Simulation summary

Within PBEsol, rhombohedral lithium tantalum oxide (Li2Ta4O11) in R-3c is found to have a direction-averaged hole mass mh (harmonic mean) of 1.262 mₑ.

monoclinic iron chromium silicide (FeCrSi2) in P21 was studied in rSCAN, where its density of states within about 0.2 eV of the Fermi energy equals 0.558 states/eV per atom, its spin polarization near the Fermi level equals -43.46 % and its maximum atom-resolved spin moment equals 1.146 μB.

Within TPSS, tetragonal CdSO4 (cadmium sulfate) in I-4 (remark: doubtful) is found to have a direction-averaged hole mass mh (harmonic mean) of 4.451 mₑ.

Within PBE, monoclinic Ge3Ir3PtSi in Pm is found to have a density of states within about 0.2 eV of the Fermi energy of 0.331 states/eV per atom.

Within r2SCAN+rVV10, trigonal ruthenium cobalt bromide (RuCoBr6) in P-31m is found to have a maximum atom-resolved spin moment of 2.398 μB.

tetragonal As2In3Sb in I-4m2 was studied in r2SCAN, where its volume equals 30.5 Å3/atom.

Within PBE, rock-salt ZnO in Fm-3m (+4.5% shear strain between [110] and [001]) is found to have a lowest zone-center optical phonon frequency (negative if imaginary) of 203.3 cm^-1, a direction-averaged optical dielectric constant of 5.560 and a mean long-wavelength refractive index of 2.358. Measurements on unstrained ZnO (P63mc) find a refractive index of 2.02 (average, white pigment). Measurements on unstrained ZnO (wurtzite, P63mc) find an electronic permittivity of 3.7 (298 K).

rhombohedral ZnGeN2 (zinc germanium nitride) in R3m was studied in PET-OMAD-S+D3(BJ) (machine-learned potential), where its Voigt–Reuss–Hill shear modulus equals 78.76 GPa, its aggregate Young's modulus Y (VRH) equals 204.2 GPa, its elastic stiffness constant C11 equals 291.9 GPa, its elastic stiffness constant C12 equals 117.8 GPa, its elastic stiffness constant C13 equals 89.45 GPa and its elastic stiffness constant C33 equals 324.3 GPa.

Within PBEsol, CdZnS2 in P3m1 (+1% biaxial strain in the (0001) plane) is found to have a cell parameter a of 3.977 Å, a unit cell dimension c of 6.483 Å, a theoretical density of 4.524 g/cm³, an average nearest-neighbor distance of 2.381 Å, a shortest center-to-vertex distance in the Zn coordination polyhedron of 2.319 Å and a longest Zn–X distance (X = first-shell neighbor) of 2.394 Å.

rhombohedral scandium gallium oxide (ScGaO3) in R3c was studied in PET-OMat-S (machine-learned potential), where its volume equals 11.0 Å3/atom.

CuF2 in P42/mnm (+1.2% biaxial strain in the (001) plane) was studied in MACE-MPA-0 (machine-learned potential), where its volume equals 11.9 Å3/atom. When unstrained CuF2 (P21/c) is measured, the volume is 11.57 Å³/atom (diffraction).

A sheet of WZrS4 was studied in PBEsol, where its electron work function equals 5.32 eV.

trigonal ClMn2N in P3m1 was studied in PBEsol, where its theoretical density equals 5.282 g/cm³, its average nearest-neighbor distance equals 1.948 Å, its cell parameter a equals 3.140 Å, its unit cell dimension c equals 5.868 Å and its mean radius of the first coordination shell around the manganese site equals 1.817 Å.

Within HSE06@PBE, a sheet of GeBi2Te4 (remark: doubtful) is found to have an electron affinity χ of 4.13 eV.

tetragonal tungsten trioxide in P4/nmm (biaxial ε∥ = +0.75%, (001) plane) was studied in PET-OMat-S (machine-learned potential) (remark: doubtful), where its lowest zone-center optical phonon frequency (negative if imaginary) equals -60.71 cm^-1.

Ti4IrNi3 in P4/mmm was studied in MACE-MPA-0 (machine-learned potential), where its elastic stiffness constant C11 equals 147.7 GPa, its elastic stiffness constant C12 equals 151.3 GPa, its elastic stiffness constant C13 equals 153.8 GPa, its elastic stiffness constant C33 equals 165.2 GPa and its elastic stiffness constant C44 equals 56.57 GPa.

theta-tantalum nitride in P-6m2 ([1-100] axis strained uniaxially by +0.8%) was studied in vdW-DF, where its lowest zone-center optical phonon frequency (negative if imaginary) equals 492.5 cm^-1.

Na4Ti3V2O12 in P-3 was studied in PBE+U, where its cell parameter a equals 5.374 Å and its unit cell dimension c equals 9.614 Å.

Within PBEsol, monoclinic O8PbSi3 in C2 is found to have an E_form of -2.29 eV atom⁻¹.

Within PBE+D3(BJ), trigonal molybdenum rhenium sulfide (MoReS4) in P-3m1 is found to have an E_form of -0.71 eV atom⁻¹.

hexagonal SSeTa in P-6m2 was studied in PBE, where its density of states within about 0.2 eV of the Fermi energy equals 0.787 states/eV per atom.

Within PBEsol, Ta2O5 in Pmmn (+1% biaxial strain in the (100) plane) is found to have a cell parameter a of 3.817 Å, a lattice parameter b of 13.14 Å, a unit cell dimension c of 3.905 Å, a theoretical density of 7.489 g/cm³, an average nearest-neighbor distance of 1.912 Å and a shortest center-to-vertex distance in the O coordination polyhedron of 1.875 Å. When unstrained Ta2O5 (orthorhombic) is measured, the density is 8 g/cm³.

Within SevenNet-l3i5 (machine-learned potential), orthorhombic hafnium tin oxide (HfSnO4) in Cmmm is found to have a volume of 12.7 Å3/atom.

Within PBEsol, Ni2MnGa in I4/mmm (+3% uniaxial strain along [100], other dimensions held) is found to have an average nearest-neighbor distance of 2.498 Å, a shortest center-to-vertex distance in the Ni coordination polyhedron of 2.496 Å and a longest Ni–X distance (X = first-shell neighbor) of 2.678 Å.